Highest zone-center phonon (calculated without LO-TO splitting): calculated and measured

CsCl-type CsI: calculated: r2SCAN meta-GGA 57.6 cm⁻¹; DFT-LDA 67.96 cm⁻¹; HSE06 hybrid DFT 48.2 cm⁻¹ | measured: 63.71 cm⁻¹ (measured phonon dispersion)
LiF (Fm-3m): calculated: DFT-LDA 345.2 cm⁻¹; DFT (PBEsol) 314.6 cm⁻¹; r2SCAN meta-GGA 319 cm⁻¹ | measured: 305.2 cm⁻¹
boehmite (AlO(OH)) (Cmc21): calculated: PBE+D3(BJ) 3073 cm⁻¹; r2SCAN+rVV10 3302 cm⁻¹; r2SCAN meta-GGA 3370 cm⁻¹ | measured: 3290 cm⁻¹ (boehmite, orthorhombic, powder, 300 K, FTIR)
ilmenite (TiFeO3): calculated: r2SCAN meta-GGA 612.8 cm⁻¹; DFT (PBEsol) 615 cm⁻¹; MACE-MPA-0 (machine-learned potential) 656.1 cm⁻¹ | measured: 681.7 cm⁻¹ (ilmenite, 300 K, Raman spectroscopy)